Computed values

| compound | symmetry | system | theory | remark | theoretical E<sub>gap</sub> [eV] | expt. |
|---|---|---|---|---|---|---|
| Pd<sub>4</sub>W | - | slab cut parallel to the (001) plane, thickness t ≈ 8 Å | hybrid DFT (HSE06) | - | 0.00 | - |
| CuGd<sub>3</sub>O<sub>6</sub> | #2 | (110) facet, 8.8 Å thick film | DFT-PBEsol | doubtful: the cells may differ in a second way, such as a distortion that only some of them made, so their differences needn't come from the stated change | 0.49 | - |
| F<sub>8</sub>Ni<sub>2</sub>Pt | - | slab cut parallel to the (001) plane, thickness: approx. 8 Å, indexing: ordered cell, substitution: Br for outermost F | hybrid DFT (HSE06) | - | 2.69 | - |
| Mo2IrNiGe2 | P-4m2 | (001) surface, 18.9 Å film | hybrid DFT (HSE06) | - | 0.00 | - |
| Cu<sub>3</sub>Sr | #194 | - | HISS | - | 0.00 | - |
| CrAl3 | P63/mmc | (0001) surface, 4.5 Å film | TM | - | 0.00 | - |
| AuCuIn | I4/mmm | (001) surface, 6.8 Å film | hybrid DFT (HSE06) | - | 0.00 | - |
| HfTiNi2 | P21/m | - | HISS | - | 0.00 | - |
| ordered Ga<sub>0.75</sub>Al<sub>0.25</sub>P<sub>0.25</sub>Sb<sub>0.75</sub> | - | slab cut parallel to the (11-20) plane, thickness: approx. 8 Å, indexing: ordered cell, substitution: Bi for outermost Sb | DFT-PBEsol | - | 0.79 | - |
| TiAl5 | C2/m | (010) surface, 4.3 Å film | DFT (r2SCAN) | - | 0.00 | - |
| ordered Mg<sub>0.4</sub>Cd<sub>0.6</sub>S<sub>0.6</sub>Se<sub>0.4</sub> | #44 | (100) facet, 8.3 Å thick film | DFT-PBEsol | - | 1.86 | - |
| F<sub>8</sub>Ge<sub>2</sub>Zr | #12 | two-dimensional (2D) nanosheet, number of layers: 3 | vdW-DF3-opt2 | - | 4.49 | - |
| YRuO4 | P21/c | - | DFT-PBEsol | - | 0.00 | - |
| BiAsS3 | Pnma | - | HISS | - | 1.71 | - |
| W5Mo3 | P4/mmm | (110) surface, 6.7 Å film | hybrid DFT (HSE06) | - | 0.00 | - |
| inverse perovskite Ba<sub>3</sub>GeO | #62 | (100) facet, 7.5 Å thick film | DFT (r2SCAN) | - | 0.24 | Ba3GeO (Pnma): optical gap 0.58 eV (at an unstated temperature, by diffuse reflectance, on a polycrystal) |